DFT results

When Cd substituting for Tl in TlCuHfSe3 [Cmcm] (25% Cd) is calculated with r²SCAN, the lattice constant a is 3.836 Å, the lattice constant b is 14.51 Å, the lattice constant c is 10.14 Å, the mean distance from the doped site to its 12 nearest neighbours is 3.501 Å and the change in volume per atom is -1.651 %.
We ran r²SCAN on a neutral Rb vacancy (site 2 of 2) in Rb4KI5 [Immm] (30-atom cell) and found that its mean outward shift of the defect site's first shell of neighbours is 0.107 Å and its largest shift of a host atom is 0.155 Å.
When rhombohedral Ta6Nb6PdPt3 [R3, #146] is calculated with mBEEF, the density of states within about 0.4 eV of the Fermi level is 0.996 states/eV per atom.
We ran r²SCAN on a neutral Ge vacancy in YCoGe [P4/nmm] (24-atom cell, from the pure elements) and found that its formation energy is 3.39 eV.
When the (100) surface plane of tetragonal Ta8Ag [I4/mmm, #139] (9.6 Å thick) is calculated with MS-PBEl, the density of states within about 0.2 eV of the Fermi level is 1.026 states/eV per atom.
We ran GFN1-xTB (tight binding) on a S_Se center (next to 2 Ti and 1 Zr) in a sheet of HfZrTi2Se8 (1 out of 32) and found that its calculated gap between filled and empty levels is 0.000 eV.
We ran WC on the (001) surface plane of monoclinic SbVO4 [P2_1/c, #14] (7.7 Å thick) (remark: not the ground state; doubtful: it includes the strain energy of another functional's geometry) and found that its surface energy is 0.16 J/m2.
When NiCu2Al3 [P4/mmm] is calculated with HSE06, the density of states within about 0.2 eV of the Fermi level is 0.153 states/eV per atom.
We ran r²SCAN on the (110) surface plane of tetragonal Sc5RuAl4 [P4/mmm, #123] (4.7 Å thick) and found that its surface energy is 1.50 J/m2.
When a Pb_In center in orthorhombic Pd3Cu3In2 [Pmmm, #47] (1 out of 8) is calculated with r²SCAN, the lattice constant a is 3.965 Å, the lattice constant b is 3.969 Å, the lattice constant c is 7.653 Å, the mean distance from the doped site to its 12 nearest neighbours is 2.812 Å and the change in volume per atom is 0.888 %.
When a Zr_Y center (next to 6 N and 2 O) in orthorhombic YTaN2O [Pmc2_1, #26] (1 out of 8) is calculated with HSE06, the calculated widest gap near the Fermi level is 2.345 eV and the calculated gap between filled and empty levels is 0.000 eV. In experiments on undoped YTaN2O (alloy, Pnma), the band gap is 2.1 eV (diffuse reflectance).
We ran LDA on monoclinic GaAl6P3As4 [C2/m, #12] and found that its density of states within about 0.4 eV of the Fermi level is 0.387 states/eV per atom.
When Ca2Ag [Pnma] is calculated with GGA-PBEsol, the volume is 31.8 Å³/atom.
When tetragonal Co2HfSi2 [I4/mmm, #139] is calculated with GGA-PBEsol, the density of states within about 0.4 eV of the Fermi level is 0.545 states/eV per atom.
When rhombohedral LaScTiRuO6 [R3, #146] is calculated with OFR2, the calculated band gap is 1.22 eV.
We ran WC on a Ti_Ta center in tetragonal TaVAl6 [P4/mmm, #123] (1 out of 4) (remark: doubtful: it includes the strain energy of another functional's geometry) and found that its substitution energy is -0.44 eV.
We ran rVV10 on a V_Te (q = 0) center in rhombohedral TiTe2 [R-3m, #166] (36-atom supercell, Ti-rich conditions) (remark: doubtful: it relaxed to a cell whose proportions differ from the given one's by over 8%) and found that its formation energy is 0.85 eV.
When tetragonal ZrPt6Ag [P4/mmm, #123] is calculated with r2SCAN+SOC, the density of states within about 0.4 eV of the Fermi level is 0.765 states/eV per atom.
We ran GGA-PBEsol on the (001) surface of eta-AuSn4 [Ccce] (9.8 Å film) and found that its work function is 4.39 eV.
When a H_i (q = 0) center in tetragonal HfNiAl5 [P4/mmm, #123] (28 atoms per supercell, pure elements as reference) is calculated with r²SCAN, the formation energy is 0.21 eV.
We ran HSE06 on a Sn_Al center in tetragonal LaAg6Al2 [P4/mmm, #123] (1 out of 8) and found that its substitution energy is -0.29 eV.
When tetragonal CsCuBr3 [I4/mmm, #139] is calculated with r²SCAN, the lattice constant a is 7.450 Å and the lattice constant c is 11.16 Å.
We ran MACE-MPA-0+D3(BJ) (machine-learned potential) on tetragonal CaMgMo2O8 [P422, #89] (remark: doubtful: the cell and its end members may not have kept one structure) and found that its energy of mixing from CaMoO4 and MgMoO4 in the P4/nbm structure is 19.05 meV/atom.
We ran HSE06 on monoclinic CsRbK2Pt2Te4 [C2, #5] and found that its lattice constant a is 9.124 Å, its lattice constant b is 10.76 Å, its lattice constant c is 8.032 Å, its density is 5.622 g/cm³, its mean distance to the nearest neighbour is 3.041 Å and its mean distance from Pt to its 4 nearest neighbours is 2.650 Å.